First-principles data

Calculations on monoclinic V₃Mn₃Sn₂ [#6] with MACE-MPA-0 (machine-learned potential) yield a volume per atom of 14.9 A^3/atom.
With GFN1-xTB (tight binding), we obtain for cubic GeSi₅N₈ [#216] a volume per atom of 9.2 A^3/atom.
With PBEsol, we obtain for orthorhombic GeSiO₄ [#69] (pressurized to 12 GPa) a volume per atom of 17.7 A^3/atom.
Calculations on monoclinic SnSi₂O₆ [#5] (+1.5% uniaxial strain parallel to [100]) with PBEsol yield a volume per atom of 14.2 A^3/atom.
With PBE+D3(BJ), we obtain for hexagonal InGaS₂ [#187] a volume per atom of 23.8 A^3/atom.
Calculations on Sc2GaN3 [P-3m1] with LDA yield a volume per atom of 10.4 A^3/atom.
With LDA, we obtain for PbSi4C4Sn [P3m1] a volume per atom of 14.1 A^3/atom.
With r2SCAN, we obtain for tetragonal Ga₄P₂AsSb [#111] a volume per atom of 22.9 A^3/atom.
Calculations on orthorhombic CrMnB₄ [#47] with PBE (remark: not the ground state; doubtful) yield a volume per atom of 7.6 A^3/atom.
Calculations on Pb3GeO4 [Cm] with LDA yield a volume per atom of 16.7 A^3/atom.
With PBE, we obtain for orthorhombic SnSiO₄ [#30] a volume per atom of 10.3 A^3/atom.
With PET-OMat-S (machine-learned potential), we obtain for orthorhombic RbLaNiO₃ [#44] (pressurized to 2 GPa) a volume per atom of 15.3 A^3/atom.
Calculations on tetragonal FeCo₇ [#123] with EAM (force field) yield a volume per atom of 11.2 A^3/atom.
Calculations on palladium (Pd) with AM05 yield a volume per atom of 14.5 A^3/atom. In the lab, Pd (Fm-3m) shows a volume of 14.71 Å³/atom (diffraction).
With MACE-MPA-0 (machine-learned potential), we obtain for LiGaS2 [P3m1] a volume per atom of 20.7 A^3/atom. As measured, LiGaS2 (Pna21) has a volume of 19.90 Å³/atom (diffraction).
Calculations on orthorhombic Ni₄ZnO₅ [#71] (biaxial ε∥ = +3%, (001) plane) with PBE yield a volume per atom of 9.9 A^3/atom.
With MACE-MPA-0 (machine-learned potential), we obtain for tetragonal KLaWO₄ [#107] a volume per atom of 14.9 A^3/atom.
With r2SCAN+rVV10, we obtain for tetragonal TaCoNiSi₂ [#119] a volume per atom of 12.5 A^3/atom.
Calculations on WCu [R-3m] with PBEsol yield a volume per atom of 14.0 A^3/atom.
With PBE+D3(BJ), we obtain for 2H delafossite silver aluminum oxide (biaxial ε∥ = +0.5%, (0001) plane) a volume per atom of 11.3 A^3/atom. Experimentally, unstrained AgAlO2 (P63/mmc) has a volume of 11.09 Å³/atom (diffraction).
With PBEsol, we obtain for tetragonal Cu₂Mn₂AsP [#99] (remark: not the ground state) a volume per atom of 12.3 A^3/atom.
Calculations on orthorhombic LiCuO [#67] with MACE-MPA-0 (machine-learned potential) yield a volume per atom of 13.0 A^3/atom. When LiCuO (I4/mmm) is measured, the volume is 11.50 Å³/atom (diffraction).
With PET-OMat-S (machine-learned potential), we obtain for orthorhombic TaTiO₄ [#65] a volume per atom of 11.5 A^3/atom.
With PET-OMAD-S (machine-learned potential), we obtain for trigonal AgAuCuSn [#156] a volume per atom of 19.1 A^3/atom.
Calculations on orthorhombic ZrNiGe₂Si₂ [#22] with PET-OMat-S (machine-learned potential) yield a volume per atom of 15.8 A^3/atom.
Calculations on trigonal WCrS₂Se₂ [#156] with PET-MAD-S 1.6+D3(BJ) (machine-learned potential) yield a volume per atom of 18.5 A^3/atom.
Calculations on orthorhombic CdZnSSe [#25] with CHGNet 0.3.0 (machine-learned potential) yield a volume per atom of 24.7 A^3/atom.
With non-SCC DFTB (tight binding), we obtain for alpha-quartz silicon dioxide [#154] (+1.5% uniaxial strain parallel to [0001]) a volume per atom of 12.5 A^3/atom. As measured, unstrained SiO2 (P3121) has a volume of 12.58 Å³/atom (diffraction).
With PBEsol, we obtain for rhombohedral TiCrC₂ [#166] (biaxial ε∥ = +1.5%, (0001) plane) a volume per atom of 9.1 A^3/atom.
With PBEsol, we obtain for trigonal Na₂PdC₂ [#164] (biaxial ε∥ = -2%, (0001) plane) a volume per atom of 17.3 A^3/atom.
Calculations on CsCl-type nickel monoaluminide with MEAM (force field) yield a volume per atom of 11.9 A^3/atom. When it is measured, the volume is 11.96 Å³/atom (diffraction).
Calculations on monoclinic Sc₃GaAl₂N₆ [#8] with PET-OMAD-S (machine-learned potential) yield a volume per atom of 12.4 A^3/atom.